compound  space group  case  expt.  method  remark  maximum zone-center phonon frequency (no LO-TO splitting) [cm-1]
Li2TlAlSe2S2  C2  -  -  MACE-MPA-0 (machine-learned potential)  without LO-TO splitting  399
Ga$_{2}$InB$_{2}$As$_{5}$  R3m  at 1.5 GPa  -  SevenNet-0 (machine-learned potential)  without LO-TO splitting  547
SbI$_{3}$Br$_{2}$Cl$_{6}$  P-1  at 1.5 GPa  -  r²SCAN+D3(BJ)  without LO-TO splitting  367
YLa$_{2}$Mg  P4mm  -  -  GAM  without LO-TO splitting  219
Ga$_{4}$PAs$_{2}$Sb  P-42m  -  -  GFN1-xTB (tight binding)  without LO-TO splitting  281
fluorite-type PtAl2  Fm-3m  +1.12% shear strain between [001] and [110]  -  PBEsol  without LO-TO splitting  298
SnPd$_{5}$  C2/m  -  -  r²SCAN  without LO-TO splitting  211
Hf$_{2}$ZrCaO$_{7}$  C2  -  -  PET-MAD-S 1.6 (machine-learned potential)  without LO-TO splitting  843
infinite-layer CuSrO$_{2}$  -  +1.6% biaxial strain in the (001) plane, other dimensions held  unstrained CuSrO2 (Cmcm): highest zone-centre phonon 580 cm⁻¹ (single crystal, polarized far-infrared reflectivity fit)  PBEsol  without LO-TO splitting  461
beta-ZrSi  -  -  -  MACE-MPA-0 (machine-learned potential)  without LO-TO splitting  356
SiSTe  R-3m  -0.75% biaxial strain in the (0001) plane  -  r²SCAN+D3(BJ)  without LO-TO splitting  441
BaCa2Br6  P-31m  -  -  PBEsol  without LO-TO splitting  210